Simulation summary

TaGaSrS5 in C2/c, monoclinic
functional: PBEsol
volume: 22.8 Å³ per atom

AlCu3Co in I4mm, tetragonal
functional: WC
density of states within about 0.2 eV of the Fermi level: 0.753 states/eV per atom
spin polarisation near the Fermi level: -55.37 %
largest spin moment on one atom: 1.289 μB

CTe2 in Pbcn, orthorhombic, 1 GPa
functional: LDA
calculated smallest direct gap: 0.637 eV

half-Heusler PbNiTi
functional: PBEsol
lowest optical phonon at the zone centre (negative if imaginary): 193.9 cm⁻¹
birefringence (extraordinary less ordinary index): 0.000

Ag3Pd3CaSr2Ba3 in C2, monoclinic, under biaxial strain of +1% in the (100) plane
functional: r2SCAN
lattice constant a: 10.37 Å
lattice constant b: 11.87 Å
lattice constant c: 6.520 Å
density: 5.680 g/cm³
mean distance to the nearest neighbour: 3.056 Å
shortest distance from Ca to its first shell of neighbours: 3.149 Å

ZnCN2 in P6_3/mmc, hexagonal
functional: HSE06
remark: without LO-TO splitting
highest zone-center phonon: 2300 cm⁻¹

Bi2InAlSc8N4 in Imm2, orthorhombic, (001) in-plane biaxial strain of +3%, no out-of-plane cell relaxation
functional: r2SCAN
mean distance to the nearest neighbour: 2.474 Å
shortest distance from In to its first shell of neighbours: 3.183 Å
longest distance from In to its first shell of neighbours: 3.421 Å

VO2 in I41/amd
functional: r2SCAN
density: 4.245 g/cm³
mean distance to the nearest neighbour: 1.898 Å
lattice constant a: 3.776 Å
lattice constant c: 9.102 Å
shortest distance from V to another atom: 1.898 Å
measured: VO2 (P21/c): density = 4.654 g/cm³

HfSe in P6_3/mmc, hexagonal
functional: r2SCAN
volume: 19.1 Å³ per atom

In2La in P6/mmm, hexagonal
functional: LDA (VWN)
density of states within about 0.2 eV of the Fermi level: 0.663 states/eV per atom
mean Fermi velocity: 4.508 10⁵ m/s

Sr3AsClBr2 in P4/mmm, tetragonal, under biaxial strain of -1% in the (001) plane
functional: LC-ωPBE
calculated smallest direct gap: 7.063 eV

AgLuO2 in P6_3/mmc, hexagonal
functional: HSE06
calculated smallest direct gap: 4.005 eV
shear modulus (Hill average): 34.85 GPa
Young's modulus (Hill average): 95.26 GPa
elastic constant C11: 189.7 GPa
elastic constant C12: 61.76 GPa
elastic constant C13: 77.17 GPa

PbCu2SeS2 in Cc, monoclinic
functional: PBEsol
bulk modulus: 67 GPa

SnClI in Pnma
functional: r2SCAN+rVV10
lattice constant a: 8.525 Å
lattice constant b: 4.387 Å
lattice constant c: 10.14 Å
density: 4.920 g/cm³
mean distance to the nearest neighbour: 2.772 Å
shortest distance from Sn to its first shell of neighbours: 2.619 Å
measured: a = 8.42, b = 4.43, c = 10.04 Å (X-ray diffraction, on the paper's own axes)

Bi4Ag2Ba in Cmmm, orthorhombic
functional: r2SCAN+D3(BJ)
formation energy: -0.17 eV per atom

Cu5Nb3Ti2 in P4/mmm, tetragonal
functional: rVV10
density of states within about 0.2 eV of the Fermi level: 1.021 states/eV per atom